{"compound": "V4N2PAs", "space_group": "P-6m2", "method": "MACE-MPA-0 (machine-learned potential)", "volume per atom [Å³ per atom]": 11.0}
{"compound": "YAu2In", "space_group": "I4/mmm", "method": "HISS", "volume per atom [Å³ per atom]": 20.9, "expt.": "YAu2In (Fm-3m): volume = 20.47 Å³/atom (diffraction)"}